DFT results

Crystal  Space group  System  Theory  Result  lab value
tetragonal Sc2Ti2BiSb  No. 107  -  LDA  mean density of states in a window of roughly ±0.4 eV centred on EF 1.163 states/eV per atom  -
orthorhombic Ba2In  No. 62  -  PBEsol  mean density of states in a window of roughly ±0.4 eV centred on EF 1.094 states/eV per atom  -
monoclinic Sc3In2Al3N8  No. 10  point defect N_i⁰, 32-atom supercell, referenced to the pure elements  PBEsol  defect formation enthalpy ΔHf 3.44 eV  -
tetragonal ScAg2Zn  No. 99  point defect Sc_Zn⁰, periodic cell with 32 atoms  r²SCAN  mean outward relaxation of the nearest neighbours around the defect 0.029 Å; maximum change in position of a host atom 0.190 Å  -
tetragonal NbMo7  No. 123  -  WC  mean density of states in a window of roughly ±0.4 eV centred on EF 0.555 states/eV per atom  -
SrCu2SiS4  I-42m  (100) surface, 9.2 Å film  r²SCAN  calculated direct gap Eg,dir 1.651 eV  bulk SrCu2SiS4 (P31): smallest direct gap = 3.4 eV (powder, diffuse reflectance)
hexagonal Pd3Cu  No. 194  -  LDA  elastic stiffness c33 338.5 GPa; elastic stiffness c44 40.60 GPa; Poisson's ratio (Voigt–Reuss–Hill average) 0.375; longitudinal wave velocity of the polycrystalline aggregate 4.999 km/s; speed of sound (shear waves, polycrystal) 2.237 km/s; θD from elastic constants 316.1 K  -
orthorhombic HfPdGa2(100)  No. 62  9.8-Å-thick slab  r²SCAN  vacuum work function 4.30 eV  -